Computed values

| formula | space group | case | functional | remark | result | experiment |
|---|---|---|---|---|---|---|
| hexagonal WTaS2Se2 | P-6m2 | neutral Li(i), 24-atom cell, from the pure elements | rev-vdW-DF2 | doubtful: it includes the strain energy of another functional's geometry | formation energy E_f -1.14 eV | - |
| rhombohedral ordered Ga0.5In0.5N | R-3m | (11-20) face, 9.5 Å film | PBE+D3(BJ) | - | vacuum work function 4.56 eV | - |
| As2S3 | - | neutral V(S) (site 2 of 2) in a sheet, 30-atom cell | PBE | doubtful | E_vac − E_VBM 5.82 eV | - |
| trigonal Ga2AlAsSb2 | P3m1 | - | SevenNet-l3i5 (machine-learned potential) | - | lowest optical phonon frequency at Γ (imaginary shown as negative) 42.52 1/cm | - |
| β-HgS | F-43m | - | revPBE | - | calculated band gap 0.00 eV | HgS (F-43m): optical gap 0.54 eV (film, absorption edge from transmission and reflection) |
| ZrSnSe4 | Imma | neutral Se-on-Sn antisite, 24-atom cell, from the pure elements | PET-OMat-S (machine-learned potential) | - | formation energy E_f 1.53 eV | - |
| CuAu-type In0.5Ga0.5P | - | - | LDA | - | elastic-constant Debye temperature TD 358.9 K | - |
| monoclinic GeSn2N4 | P2_1/m | (010) face, 5.0 Å film | r2SCAN | - | electron affinity 5.80 eV | - |
| monoclinic MgHfRe2Fe2 | Pm | - | r2SCAN | - | net magnetic moment μ 0.58 μB per atom | - |
| Cd3SSe2 | Cm | - | PET-MAD-S 1.6 (machine-learned potential) | - | E_form -0.78 eV/atom | - |
| NaLiNb2O6 | R3 | Pb substituting for Li, 1 in 4 | PBEsol | doubtful | ΔE_sub 2.94 eV | - |
| NiAl3 | C2/m | (010) surface, 8.3 Å film | EAM (force field) | - | surface energy σ 1.24 J/m^2 | - |
| Al4TeSeSO | - | isolated sheet | PBEsol | - | largest normal-mode wavenumber at the simulation cell's Brillouin-zone center 565.7 1/cm; ΔE_mix vs. isostructural 2D Al4TeSeS2 and 2D Al4TeSeO2 26.82 meV atom⁻¹ | - |
| rhombohedral La2ScAlO6 | R-3 | Zn(Al), 1 in 4 | PBEsol | - | net magnetic moment of the simulation cell (spin only) 1 μ_B; maximum spin magnetic moment on a single atom 0.155 μ_B | - |
| monoclinic ordered CdIn0.5Ga1.5S4 | C2 | - | LDA | - | effective mass of electrons 0.20 mₑ | - |
| tetragonal ordered Sn0.5Si0.5O2 | I-4 | (100) face, 7.9 Å film | r2SCAN | - | surface energy σ 0.45 J/m^2 | - |